Zn2CuP2O8 in #2, (001) slab, t_film = 12.3 Å / BEEF-vdW / valence band maximum below the vacuum level 7.50 eV
BaZnOS (barium zinc oxysulfide) in #29, (100) slab, t_film = 15.6 Å / DFT-HSE06 / valence band maximum below the vacuum level 4.90 eV
Cs2GeSeTe in #11, (010) slab, t_film = 8.8 Å / DFT-r2SCAN / valence band maximum below the vacuum level 3.24 eV
SnPb3S2Se2 in #123, (110) slab, t_film = 14.9 Å / DFT-PBEsol / valence band maximum below the vacuum level 4.04 eV
MoTaSe4 in #8, two-dimensional (2D) nanosheet, 1 monolayer / HSE06+D3(BJ) (remark: doubtful: this k-mesh is coarse for a metal) / valence band maximum below the vacuum level 5.79 eV
Sb2SSeI2 in #6, two-dimensional (2D) nanosheet, 2-layer stack / HISS+SOC (remark: doubtful) / valence band maximum below the vacuum level 6.15 eV
ordered GeS0.5Se0.5 in #26, two-dimensional (2D) nanosheet, 4-layer stack / DFT (LDA) (remark: doubtful) / valence band maximum below the vacuum level 4.55 eV [measured: GeS0.5Se0.5 (alloy, Pnma): ionisation energy 5.6 eV (XPS)]
ordered Cd0.6Zn0.4S in #5, (100) slab, t_film = 17.9 Å / r2SCAN+D4 / valence band maximum below the vacuum level 6.24 eV
RhAsS in Pca21, (010) surface, 5.8 Å film / TASK / valence band maximum below the vacuum level 4.90 eV
CaBe2P2 in P-3m1, (10-11) surface, 8.7 Å film / mTASK / valence band maximum below the vacuum level 3.64 eV
gray arsenic, two-dimensional (2D) nanosheet, 1 monolayer / HSEsol / valence band maximum below the vacuum level 5.94 eV
In4P2AsSb in #156, (11-20) slab, t_film = 10.7 Å / DFT-r2SCAN / valence band maximum below the vacuum level 5.03 eV
NiRb3O2, (100) surface slab, ~9 Å thick, outermost Rb replaced by Cs / DFT-HSE06 / valence band maximum below the vacuum level 2.24 eV
RuSeTe in P213, (001) surface, 12.3 Å film / MS0 / valence band maximum below the vacuum level 5.09 eV
BiInTe in #62, (010) slab, t_film = 8.9 Å / vdW-DF3-opt2 / valence band maximum below the vacuum level 4.76 eV
YRuO3 in Pnma, (001) surface, 7.7 Å film / DFT-HSE06 / valence band maximum below the vacuum level 4.81 eV
Cu2CrSe4, sheet / SCAN+rVV10 / valence band maximum below the vacuum level 5.12 eV
Al3In2P3Sb2 in #160, (11-20) slab, t_film = 8.3 Å / DFT-HSE06 / valence band maximum below the vacuum level 5.35 eV
ZrLu2O5 in #63, (001) slab, t_film = 10.7 Å / HISS+SOC / valence band maximum below the vacuum level 6.10 eV
AlIn4P4Sb in #119, (100) slab, t_film = 8.4 Å / DFT-r2SCAN / valence band maximum below the vacuum level 4.81 eV
Zn2MgSrF8 in #65, (010) slab, t_film = 10.6 Å / DFT-HSE06 / valence band maximum below the vacuum level 9.03 eV
TlCoCl3 (thallium cobalt trichloride) in #194, (10-10) slab, t_film = 5.9 Å / DFT-HSE06 (remark: doubtful: this k-mesh is coarse for a metal) / valence band maximum below the vacuum level 7.13 eV
zircon-type holmium orthovanadate, (110) slab, t_film = 7.5 Å / DFT-r2SCAN / valence band maximum below the vacuum level 7.33 eV
LuO2 in #12, (010) slab, t_film = 5.3 Å / r2SCAN+SOC / valence band maximum below the vacuum level 4.08 eV